## Cu2CdSiS2Te2 in C2, -1% uniaxial strain along [001]
DD-r²SCANH results
calculated band gap: 1.75 eV

## rocksaline MgMoN2, under biaxial strain of +1.6% in the (11-20) plane
HSE03 results
calculated band gap: 1.16 eV

## SrIrGe2 in R-3m, +2.25% biaxial strain in (0001), no Poisson relaxation
HSE results
calculated band gap: 0.00 eV

## PbSi3 in P-4m2, using the SnSi3 cell parameters
GGA-PBEsol results
calculated band gap: 0.00 eV

## Zn2LaInSi in I4mm
HSE results
calculated band gap: 0.00 eV

## Hf4GaPb in I422, using the Hf4AlPb cell parameters
r²SCAN results
calculated band gap: 0.00 eV

## zincblende MgTe, uniaxial strain ε = +1.2% along [110]
GGA-PBEsol results
calculated band gap: 2.30 eV
measured: unstrained MgTe (zincblende, F-43m): band gap = 3.4 eV (direct, low temperature)

## Pb3Ta2O8 in R-3m, on the lattice of Ba3Ta2O8
GGA-PBEsol results
calculated band gap: 3.12 eV

## ZnFeP2O7 in P1
GGA-PBEsol results
calculated band gap: 0.30 eV

## MgGeAs2 in I-42d, external pressure of 2 GPa
r²SCAN results
calculated band gap: 1.41 eV

## brownmillerite Sr2In2O5 in Ima2, under biaxial strain of +2.4% in the (100) plane
r²SCAN results
calculated band gap: 1.50 eV

## MgAl4 in I4/m
DFT-LDA results
calculated band gap: 0.00 eV

## Zn3CdSn8 in Pm-3m
optB88-vdW results
calculated band gap: 0.00 eV

## ordered Cs0.25K0.25Rb0.5MgP in I4mm, +2% biaxial strain in (100), no Poisson relaxation
PBE0 results
calculated band gap: 2.69 eV

## ScPt2Ga in I-4m2
r²SCAN+D3(BJ)-ATM+SOC results
calculated band gap: 0.00 eV

## GaWO4F in P4/nmm
r²SCAN results
calculated band gap: 3.98 eV

## In7Zn2 in P-31m
HSE results
calculated band gap: 0.00 eV

## Co2B in I4/mcm, at 8 GPa
GGA-PBEsol results
calculated band gap: 0.00 eV
measured: Co2B (I4/mcm) at ambient pressure: band gap = 0 eV (a metal, no gap)

## PtS in P42/mmc, -4.5% biaxial strain in the (100) plane
M11 results
calculated band gap: 6.03 eV
measured: unstrained PtS (P42/mmc): band gap = 1.4 eV (powder, diffuse reflectance)

## Ca2PAt in R-3m
HSE03 results
calculated band gap: 2.30 eV

## KLiPdCl6 in P312, under biaxial strain of -0.8% in the (11-20) plane
GGA-PBEsol results
calculated band gap: 1.54 eV

## CuO in P42/mmc, -2.4% uniaxial strain along [100]
WC results
calculated band gap: 0.00 eV

## Rh2O3(II)-type In2O3, uniaxial strain ε = -0.75% along [010]
GW (G0W0 from PBE) results
calculated band gap: 1.89 eV
measured: unstrained In2O3 (cubic, Ia-3): band gap = 2.8 eV

## MnGaAl in P42/mmc
HSE results
calculated band gap: 0.00 eV

## YSc2InN4 in I4/mmm, uniaxial strain ε = +1% along [110]
DD-RSH-CAM results
calculated band gap: 1.72 eV

## CsZnSb in P-6m2
LAK results
calculated band gap: 0.68 eV

## Li2O in Fm-3m, uniaxial strain ε = -1% along [001]
WC results
calculated band gap: 4.77 eV
measured: unstrained Li2O (Fm-3m): band gap = 8.0 eV

## ordered In0.75Ga0.25P in P3m1
PBEsol+D3(BJ) results
calculated band gap: 0.58 eV
measured: In0.75Ga0.25P (P63mc): band gap = 1.6 eV (nanostructure, 10 K, photoluminescence assigned to band-to-band emission)

## WZrMo2S8 in P-6m2
HSEsol+SOC results
calculated band gap: 0.00 eV

## Nb8V in I4/mmm
HSE results
calculated band gap: 0.00 eV

## Ba3HgN2O in P4/mmm
PBEsol+SOC results
remark: doubtful: the gap is so narrow that the bands may be crossed or inverted
calculated band gap: 0.10 eV

## K5AuBr4 in C2/m
HSE results
calculated band gap: 3.97 eV